PBEsol predicts that rock-salt RbF in Fm-3m has a lattice parameter a of 5.609 Å, a volumetric mass density of 3.932 g/cm3, a mean nearest-neighbour distance of 2.805 Å, a smallest first-neighbour distance of rubidium of 2.805 Å and a maximum first-shell bond length around rubidium of 2.805 Å. When it is measured, a = 5.66 Å (rock-salt) and the density is 3.8665 g/cm³ (NaCl structure).
r2SCAN predicts that CaSb in P6$_{3}$/mmc, hexagonal has a lattice parameter a of 4.791 Å.
r2SCAN gives Ca$_{2}$Pd$_{6}$Ga in C2/m, monoclinic a lattice parameter a of 9.709 Å, a b lattice parameter of 5.663 Å, a lattice constant c of 6.106 Å, a volumetric mass density of 8.061 g/cm3, a mean nearest-neighbour distance of 2.587 Å and a lattice parameter β (conventional cell) of 104.6 deg.
r2SCAN gives ordered Ba$_{0.5}$Sr$_{0.5}$HgSb in P$\bar{3}$m1, trigonal a lattice parameter a of 5.199 Å, a lattice constant c of 8.256 Å, a volumetric mass density of 7.473 g/cm3, a mean nearest-neighbour distance of 3.202 Å, a smallest first-neighbour distance of mercury of 3.046 Å and a maximum first-shell bond length around mercury of 3.480 Å.
HSE06+D3 gives AlSCl in R3m, rhombohedral a lattice parameter a of 3.625 Å, a lattice constant c of 18.85 Å, a volumetric mass density of 2.193 g/cm3, a mean nearest-neighbour distance of 2.151 Å, a smallest first-neighbour distance of aluminum of 2.076 Å and a maximum first-shell bond length around aluminum of 2.300 Å. Experiment gives AlSCl (orthorhombic) a density of 1.87 g/cm³.
r2SCAN gives Y$_{3}$NiLiCuAl$_{3}$ in P$\bar{6}$2c, hexagonal a lattice parameter a of 7.029 Å, a lattice constant c of 8.164 Å, a volumetric mass density of 4.533 g/cm3, a mean nearest-neighbour distance of 2.719 Å, a smallest first-neighbour distance of copper of 2.777 Å and a maximum first-shell bond length around copper of 2.954 Å.
r2SCAN gives ScPb$_{2}$TaO$_{6}$ in P4/mmm, tetragonal a lattice parameter a of 4.056 Å, a lattice constant c of 8.197 Å, a volumetric mass density of 9.065 g/cm3 and a mean nearest-neighbour distance of 2.145 Å.
r²SCAN+D3(BJ) gives orthorhombic silicon(IV) selenide (-1.5% biaxial strain in the (001) plane) a lattice parameter a of 5.855 Å, a b lattice parameter of 9.523 Å, a lattice constant c of 5.843 Å, a volumetric mass density of 3.793 g/cm3, a mean nearest-neighbour distance of 2.280 Å and a smallest first-neighbour distance of silicon of 2.280 Å. Measurements on SiSe2 (Ibam) find a = 6.003 Å (quoted from Pearson's Handbook, on the paper's own axes). Measurements on unstrained SiSe2 (Ibam) find a density of 3.65 g/cm³.
HSE06+D3 predicts that C$_{20}$H$_{18}$ in C2, monoclinic (+2.4% biaxial strain in the (001) plane) has a lattice parameter a of 12.25 Å, a b lattice parameter of 4.677 Å, a lattice constant c of 13.01 Å, a volumetric mass density of 1.240 g/cm3, a mean nearest-neighbour distance of 1.116 Å and a smallest first-neighbour distance of carbon of 1.083 Å. In experiments on C20H18 (C2), a = 12.057, b = 4.742, c = 13.08 Å (single crystal, 130 K, single-crystal X-ray diffraction, on the paper's own axes).
PBEsol predicts that MnAu$_{3}$Cu in C2/c, monoclinic has a lattice parameter a of 4.680 Å, a b lattice parameter of 14.41 Å, a lattice constant c of 4.681 Å, a volumetric mass density of 15.38 g/cm3, a mean nearest-neighbour distance of 2.718 Å and a lattice parameter β (conventional cell) of 103.9 deg.
r2SCAN predicts that chalcopyrite AGS has a lattice parameter a of 5.749 Å, a volumetric mass density of 4.670 g/cm3, a mean nearest-neighbour distance of 2.353 Å and a maximum first-shell bond length around sulfur of 2.552 Å. Experimentally, AgGaS2 (I-42d) has a = 5.755 Å and a density of 4.7 g/cm³.
r2SCAN predicts that Co$_{2}$Cu$_{5}$Ni$_{5}$ in C2/m, monoclinic has a lattice parameter a of 10.60 Å, a b lattice parameter of 3.453 Å, a lattice constant c of 8.013 Å, a volumetric mass density of 9.210 g/cm3, a mean nearest-neighbour distance of 2.459 Å and a lattice parameter β (conventional cell) of 116.3 deg.